LaMg$_{5}$Ir$_{2}$ in No. 71; r2SCAN; V/N: 21 Å³ per atom
AuZnGa$_{4}$ in No. 16; r2SCAN; V/N: 17 Å³ per atom
BaMn2As2 in I4/mmm; GW (G0W0 from r2SCAN); computed minimum vertical gap between the valence and conduction bands: 0.92 eV; computed E$_{g}$ (with SOC): 0.64 eV; quasiparticle residue at the top of the valence band: 0.70; CBM quasiparticle weight Z: 0.74 [expt.: band gap 0.86 eV (single crystal, infrared transmission)]
NaCuRhF$_{6}$ in No. 102; r2SCAN; electron effective mass in the ab plane: 17 m_0; m$_{e}$* along c: 8.5 m_0